r2SCAN run on Al₂RhFe [Fm-3m, No. 225], no spin finished: calculated band-gap energy = 0.0 eV
r2SCAN+rVV10 run on Nb4Mn4Fe9Os3Ge4 [R3], (02-21) surface finished: surface energy σ = 2.5 J/m²
r2SCAN run on MgGaAlO4 [P4122] finished: enthalpy of formation = -2.8 eV atom⁻¹
r2SCAN+rVV10 run on RuBiLaO₅ [P4/nmm, No. 129] finished: net magnetization = 0.0 μB per atom
r2SCAN run on FeCaLiN₂ [P2₁/c, No. 14] finished: net magnetization = 0.0 μB per atom
r2SCAN+U run on VMnMg₂O₄ [R-3m, No. 166] finished: density = 4.57 g/cm3, energy relative to competing phases = 44 meV per atom
r2SCAN run on TiGa2Sn2 [Cmmm], no spin finished: calculated band-gap energy = 0.0 eV
r2SCAN run on VTaLaBaO₆ [P1, No. 1] finished: calculated band-gap energy = 0.9 eV
r2SCAN+rVV10 run on Rh₂Mn₂S₅ [Cmcm, No. 63] finished: atomic volume = 16 Å^3/atom
r2SCAN+rVV10 run on NbBiSbSe₆ [P-1, No. 2] finished: atomic volume = 29 Å^3/atom
r2SCAN run on LiSiB6 [Cmce], (120) surface finished: surface energy σ = 2.6 J/m²
r2SCAN+rVV10 run on Al₂BeTeSe₃ [P1, No. 1] finished: G-modulus = 31 GPa, E = 77 GPa
r2SCAN+U run on perovskite potassium vanadium trifluoride [Pm-3m, No. 221] finished: net magnetization = 0.0 μB per atom
r2SCAN run on Ca2LaGaS5 [Cmc21] finished: enthalpy of formation = -2.0 eV atom⁻¹
r2SCAN run on La12Fe6Sn [Im-3], element: Fe finished: range of ⁵⁷Fe Mössbauer isomer shifts across sites = 0.01 mm/s, line separation of the ⁵⁷Fe quadrupole doublet = 0.53 mm/s
r2SCAN run on ScSi2O6 [P-1] finished: calculated direct gap E_g^dir = 4.07 eV
r2SCAN run on K2Se2O7 [C2] finished: enthalpy of formation = -1.2 eV atom⁻¹
r2SCAN run on Ag₂Ti₃Ge₃ [C2/m, No. 12] finished: density = 7.31 g/cm3, energy relative to competing phases = 54 meV per atom, energy of cohesion = 4.37 eV atom⁻¹, density of states at the Fermi level = 0.45 per eV per atom
r2SCAN+rVV10 run on AgTaSb2Te6 [Cm] finished: atomic volume = 30 Å^3/atom
r2SCAN run on ZnCu₄O₃ [P2₁/c, No. 14] finished: enthalpy of formation = -0.7 eV atom⁻¹
HSE06 with spin-orbit coupling run on PoTeSe [P-3m1, No. 164] finished: HSE06 band gap reduction due to spin-orbit coupling = 0.70 eV, band gap calculated using HSE06 without spin–orbit coupling = 0.70 eV
r2SCAN+rVV10 run on (001) MoCsO₃F surface [P4bm, No. 100] (remark: may be polar) finished: surface energy σ = 1.2 J/m²
LDA run on OsTe2 [Pa-3], compare: structure finished: V_0 (LDA) = 21.43 Å^3/atom, E_form calculated within the LDA = -0.109 eV atom⁻¹ [measured: volume = 21.81 Å³/atom (diffraction)]
r2SCAN run on SrCoMnN2 [C2/m] finished: enthalpy of formation = -0.4 eV atom⁻¹